Simulation summary

[DFT (PBEsol)] NiPt (space group R-3m): formation energy = -0.05 eV/atom; vs measured: NiPt (P4/mmm): formation enthalpy -19 kJ/mol (298 K, calorimetry)
[DFT-LDA] MnNi2Al (space group Fm-3m): formation energy = -0.32 eV/atom; vs measured: MnNi2Al (alloy, Pm-3m): formation enthalpy -128 kJ/mol (high-temperature direct reaction calorimetry)
[DFT (PBE)] HfTi2N3 (space group I4/mmm): formation energy = -1.72 eV/atom
[DFT (PBEsol)] MnS2 (manganese disulfide) (space group Pa-3): formation energy = -0.62 eV/atom; vs measured: MnS2 (hauerite, Pa-3): formation enthalpy -223.8 kJ/mol (298 K)
[DFT (PBEsol)] HgZn2S2Se (space group Imm2): formation energy = -0.55 eV/atom
[DFT (PBE)] Hf2TiN3 (space group C2/c): formation energy = -1.74 eV/atom
[DFT (PBE)] Sm2CoNiIn (space group Pbam): formation energy = -0.35 eV/atom
[DFT (PBE)] InBAl2N4 (space group Pm): formation energy = -0.65 eV/atom
[PET-OMAD-S (machine-learned potential)] InSb3Se3Te3 (space group Cm) (remark: doubtful: it includes the strain energy of another functional's geometry): formation energy = -0.15 eV/atom
[r2SCAN meta-GGA] Y2Sc2AlInSb6 (space group P2/m): formation energy = -0.70 eV/atom
[PW91] hexagonal potassium bismuthide (space group P63/mmc): formation energy = -0.48 eV/atom; vs measured: formation enthalpy -54.1 kcal/mol (Na3Bi type, 298 K)
[DFT (PBEsol)] V9Zr (space group P-6m2): formation energy = 0.35 eV/atom
[PET-OMat-S (machine-learned potential)] tetragonal TlSe (space group I4/mcm): formation energy = -0.29 eV/atom; vs measured: formation enthalpy -61.3 kJ/mol, or -0.318 eV/atom (298 K)
[DFT-LDA] SnSSe (space group C2/m) (remark: doubtful: it includes the strain energy of another functional's geometry): formation energy = -0.41 eV/atom
[DFT (PBE)] AuInO2 (space group P63/mmc): formation energy = -0.94 eV/atom
[rVV10] BaCaSn2O6 (space group P4/mmm) (remark: doubtful: it includes the strain energy of another functional's geometry): formation energy = -2.34 eV/atom
[PBE+D3(BJ)] TaWS3Se (space group P3m1): formation energy = -0.95 eV/atom
[r2SCAN meta-GGA] AlW3 (space group Fm-3m) (remark: doubtful: it includes the strain energy of another functional's geometry): formation energy = 0.14 eV/atom
[DFT (PBE)] Ag2CuSn (space group Pmm2) (remark: doubtful: it includes the strain energy of another functional's geometry): formation energy = 0.06 eV/atom
[PBE+U] Ba5ScMn2O10 (space group I4/mmm): formation energy = -2.75 eV/atom
[r2SCAN meta-GGA] HfWN2 (space group P-3m1): formation energy = -0.90 eV/atom
[DFT-LDA] cubic perovskite KPbBr3 (space group Pm-3m): formation energy = -1.41 eV/atom
[PBE+U] Mg2NiV2O8 (space group Cmce): formation energy = -2.48 eV/atom
[PET-OMat-S (machine-learned potential)] Pr2SnGe2 (space group P4/mbm): formation energy = -0.77 eV/atom
[PBE+D3(BJ)] AlB3N2As2 (space group Imm2): formation energy = 0.02 eV/atom
[DFT (PBEsol)] LiNbO3 (LN) (space group C2/m) (remark: doubtful: it includes the strain energy of another functional's geometry): formation energy = -2.50 eV/atom; vs measured: LiNbO3 (R3c): formation enthalpy -1338 kJ/mol
[PBE+U] AuV3O8 (space group P21/m): formation energy = -1.98 eV/atom
[DFT (PBEsol)] Al6MoO12 (space group R-3): formation energy = -2.78 eV/atom
[PET-MAD-S 1.6 (machine-learned potential)] PbSiSe3 (space group R3m) (remark: doubtful: it includes the strain energy of another functional's geometry): formation energy = -0.31 eV/atom
[DFT (PBE)] BaSrTi2O6 (BST50) (space group Cm): formation energy = -3.13 eV/atom
[rSCAN] Zn5S3SeTe (space group Imm2): formation energy = -0.84 eV/atom
[DFT-LDA] Li2TaNbO6 (space group Pmm2) (remark: doubtful: it includes the strain energy of another functional's geometry): formation energy = -2.89 eV/atom